First-principles data

We ran r²SCAN on tetragonal TiSn2O4 in P4_2/mbc, tetragonal and found that its cell volume per atom is 15.4 Å³ per atom.
When cubic BaLaAlGeO6 in F-43m, cubic is calculated with HSE, the cell volume per atom is 11.4 Å³ per atom.
When orthorhombic Cs2LiTaO4 in Cmc2_1, orthorhombic is calculated with HSE, the cell volume per atom is 20.9 Å³ per atom.
We ran r²SCAN on monoclinic Ti3CN2 in C2/m, monoclinic and found that its cell volume per atom is 9.7 Å³ per atom.
When Cu5Zn3Al3 in P3m1 is calculated with r²SCAN, the cell volume per atom is 13.4 Å³ per atom.
We ran r²SCAN on rhombohedral CaSc3O2N2 in R-3m, rhombohedral and found that its cell volume per atom is 11.8 Å³ per atom.
When monoclinic Li2Ag4As2TeS7 in Pm, monoclinic is calculated with r²SCAN, the cell volume per atom is 23.0 Å³ per atom.
When trigonal Sn3GeS8 in P-3m1, trigonal is calculated with HSE06+D3, the cell volume per atom is 21.0 Å³ per atom.
When tetragonal LiLaMg2 in P4_2/mmc, tetragonal is calculated with r²SCAN, the cell volume per atom is 25.8 Å³ per atom.
When tetragonal Mg4CdS5 in I4/m, tetragonal is calculated with r²SCAN, the cell volume per atom is 18.2 Å³ per atom.
We ran r²SCAN on trigonal BaBi2O in P-3m1, trigonal and found that its cell volume per atom is 32.2 Å³ per atom.
We ran r²SCAN on Mn5Si3-type Y5Si3 and found that its cell volume per atom is 24.8 Å³ per atom.
When hexagonal LiSm3SnSe3S4 in P6_3, hexagonal is calculated with r²SCAN, the cell volume per atom is 23.1 Å³ per atom.
We ran r²SCAN on rhombohedral Be2GeO4 in R-3, rhombohedral and found that its cell volume per atom is 9.5 Å³ per atom.
We ran r²SCAN+rVV10 on tetragonal TlNbO3 (thallium metaniobate) in P4mm, tetragonal and found that its cell volume per atom is 15.2 Å³ per atom.
When Sc3Al3C2O5 in P63/mmc is calculated with r²SCAN+rVV10, the cell volume per atom is 11.1 Å³ per atom.
When triclinic Cu2Ti3Nb2O12 in P-1, triclinic (NM calculation) is calculated with HSE, the cell volume per atom is 12.2 Å³ per atom.
When Be2GeSiN4 in I-4 is calculated with r²SCAN, the cell volume per atom is 8.8 Å³ per atom.
When La2BeO4 in Pnma is calculated with r²SCAN, the cell volume per atom is 15.0 Å³ per atom.
We ran r²SCAN+rVV10 on rhombohedral BaY3Te4 in R-3m, rhombohedral and found that its cell volume per atom is 31.8 Å³ per atom.
When Y3O2Cl in P63/mmc is calculated with r²SCAN, the cell volume per atom is 16.8 Å³ per atom.
We ran GGA-PBEsol on Mg2RhAg in Fm-3m and found that its cell volume per atom is 15.9 Å³ per atom.
When trigonal MgHf4Al4C7 in P-3m1, trigonal is calculated with r²SCAN, the cell volume per atom is 11.9 Å³ per atom.
We ran r²SCAN on orthorhombic GaS (gallium monosulfide) in Pnnm, orthorhombic and found that its cell volume per atom is 22.8 Å³ per atom. Experiment gives GaS (P63/mmc) a volume of 21.57 Å³/atom (diffraction).